DFT results

formula	space group	theory	B$_0$ [GPa]	expt.
CsFe(SO4)2	P-3	r²SCAN+U	29	-
Ba4Mo3O10	I4/mmm	r²SCAN+U	140	-
Sc2Ni2Al	P4/mbm	DFT-r2SCAN	112	-
AlB2-type tantalum diboride	-	DFT-r2SCAN	317	bulk modulus = 336.3 GPa (AlB2-type hexagonal, powder, equation of state from high-pressure X-ray diffraction)
ScSi$_3$	Cmcm	DFT-r2SCAN	97	-
In$_2$Nb$_5$	C2/m	DFT-r2SCAN	151	-
Zr$_6$ZnN$_4$	Cmcm	DFT-r2SCAN	194	-
Ca2GeS4	Pnma	DFT-r2SCAN	45	-
Cr$_7$Sr$_8$TeO$_{32}$	P1	DFT-r2SCAN	60	-
Pd3Cu2	P4/mmm	DFT-r2SCAN	176	-
Cu2MnGeTe4	I-42m	DFT-r2SCAN	51	-
Ni$_2$CoSc$_6$	Immm	DFT-r2SCAN	78	-
FeBa$_3$SbO$_7$	I4mm	r²SCAN+U	102	-
Ti4ZnGa11	P4mm	DFT-r2SCAN	112	-
Zr$_4$SrSe$_8$	R-3m	r²SCAN+rVV10	39	-
MnHf$_4$N$_2$	Cmcm	DFT-r2SCAN	176	-
Ru$_5$Sc$_6$	Immm	DFT-r2SCAN	122	-
HfCoGe	Pnma	DFT-r2SCAN	164	-
ScYO$_2$	R-3m	DFT-r2SCAN	123	-
AlReGe	I4mm	DFT-r2SCAN	207	-
BiPt$_{40}$Fe$_{15}$	P1	DFT-r2SCAN	223	-
Al$_5$Ag$_7$Dy	Imm2	DFT-r2SCAN	101	-
Ti2CdC	P63/mmc	DFT-PBEsol	127	-
BaCa$_7$Nb$_8$O$_{32}$	P1	DFT-r2SCAN	98	-
Sr$_3$Li$_{11}$	Immm	r²SCAN+rVV10	13	-
LiKF$_2$	P4/nmm	r²SCAN+rVV10	49	-
Li$_4$Ni$_3$SnP$_4$O$_{16}$	Pm	r²SCAN+U+rVV10	89	-
MgHg2CdTe4	I-42m	DFT-r2SCAN	39	-
tristrontium tellurate (Sr$_3$TeO$_6$)	P2$_1$/c	DFT-r2SCAN	113	-
InLa$_2$Si$_2$	Pbam	r²SCAN+rVV10	67	-
PtV	P4/mmm	DFT-r2SCAN	223	-
SnZn$_2$S$_4$	I-42m	r²SCAN+rVV10	45	-